Calculations on LaTh4Sb12 (No. 204) with r²SCAN yield a ρ_calc of 6.65 g/cm3, a signed distance to the hull of all other phases (positive above) of 513 meV per atom, a cohesive energy of 3.75 eV per atom and a total density of states (TDOS) at EF of 0.46 per eV per atom.

With r²SCAN, we obtain for Fe4Mo2O13 (R-3) an average volume per atom of 13.0 Å³ per atom.

Calculations on LuNi4Sn (No. 216) with r²SCAN yield an average volume per atom of 13.8 Å³ per atom. When it is measured, the volume is 14.18 Å³/atom (diffraction).

With r²SCAN, we obtain for EuAlTeO6 (No. 149) an average volume per atom of 12.3 Å³ per atom.

With r²SCAN+rVV10, we obtain for Na2Sr2OTe2 (I4/mmm) a net magnetization of 0.00 μB/atom.

With r²SCAN, we obtain for LaScNiP2 (No. 186) a calculated energy band gap of 0.00 eV.

Calculations on La2Br2Cl (No. 12) with HSE06 yield a calculated direct gap Eg^dir of 0.91 eV.

Calculations on Cs3Fe2Cl9 (P-3m1) with r²SCAN+U yield an average volume per atom of 28.7 Å³ per atom. Measurements on Cs3Fe2Cl9 (P63/mmc) find a volume of 28.79 Å³/atom (diffraction).

Calculations on C5H8N2Cl2 (No. 63) with r²SCAN+D4 yield an E_form of -0.17 eV per atom.

With HSEsol, we obtain for TlCd2Cl5 (P-3m1) an average volume per atom of 28.0 Å³ per atom.

Calculations on SrCaOs4As4 (No. 123) (ISPIN = 1) with r²SCAN yield an E_form of -0.39 eV per atom.

With r²SCAN, we obtain for Ti3Pd3Si2As (No. 189) an average volume per atom of 15.1 Å³ per atom.

Calculations on CuNiO2 (C2) with a test of r²SCAN+U's magnetic order (no splitting calculated) yield an average altermagnetic spin splitting (HSE06) of 0.000 eV.

Calculations on SrEuCu4O4 (I-4m2) with r²SCAN yield a net magnetization of 0.70 μB/atom.

Calculations on Yb2InGe2 (No. 127) with r²SCAN yield a modulus of elasticity in shear of 41 GPa and a tensile modulus of 100 GPa.

Calculations on FeOsO4 (No. 13) with r²SCAN, by a search for non-collinear orders yield a net moment μ_net with unconstrained spin directions of 2.00 μB per formula unit.

With PBE, we obtain for LiPr2IrO6 (P21/c) an average volume per atom of 12.5 Å³ per atom. Experiment gives it a volume of 12.08 Å³/atom (diffraction).

With r²SCAN+U, we obtain for Pb2Fe3O6Cl (No. 2) a ρ_calc of 5.92 g/cm3.

With PBE, we obtain for GdAlO3 (R-3c) a site magnetic moment (max.) of 6.80 μB, a saturation magnetization of 0.00 T and a lowest energy among non-FM spin configurations, referenced to FM of -4 meV per magnetic atom. In experiments on GdAlO3 (Pnma), the ordered moment is 6.1 μB (for Gd, below 0.83 of the Néel temperature, neutron diffraction).

Calculations on LiRh6P4 (No. 187) with r²SCAN yield a modulus of elasticity in shear of 67 GPa and a tensile modulus of 182 GPa.

With HSE06, we obtain for LuHSe (P-6m2) a calculated energy band gap of 2.17 eV.

Calculations on V2SiB2 (No. 194) (ISPIN = 1) with r²SCAN yield a ρ_calc of 4.88 g/cm3, a cohesive energy of 5.81 eV per atom and a total density of states (TDOS) at EF of 0.971 per eV per atom.

Calculations on BaAgMnV2O8 (No. 8) with r²SCAN+U yield a calculated direct gap Eg^dir of 1.99 eV.

Calculations on Sr2CuTaO6 (No. 87) with r²SCAN yield an E_form of -2.60 eV per atom.

Calculations on CePd6Bi (I4mm) with r²SCAN yield a ρ_calc of 11.67 g/cm3, a signed distance to the hull of all other phases (positive above) of 5 meV per atom, a cohesive energy of 4.39 eV per atom and a total density of states (TDOS) at EF of 0.49 per eV per atom.

With PBE0, we obtain for scheelite-type HfSiO4 a calculated direct gap Eg^dir of 7.66 eV, a ρ_calc of 7.73 g/cm3 and a signed distance to the hull of all other phases (positive above) of 77 meV per atom. Experiment gives HfSiO4 (I41/a) a density of 7.76 g/cm³ (scheelite type).

With r²SCAN+rVV10, we obtain for TaO2Cl (Pnma) a modulus of elasticity in shear of 28 GPa and a tensile modulus of 70 GPa.

Calculations on Pb5Bi2O8 (No. 1) with r²SCAN+rVV10 yield a calculated direct gap Eg^dir of 2.19 eV.

With HSEsol, we obtain for BaPo (No. 216) an average volume per atom of 61.4 Å³ per atom.

Calculations on Er3NiSi5 (No. 189) with r²SCAN (remark: 4f moments left out) yield a net magnetization of 0.00 μB/atom.

With r²SCAN, we obtain for SrCa2Zn3Pb3 (No. 156) an average volume per atom of 26.7 Å³ per atom.

Calculations on Cs2NaCeI6 (No. 225) with r²SCAN+U (remark: the magnetic order is undecided) yield a net magnetization of 0.10 μB/atom.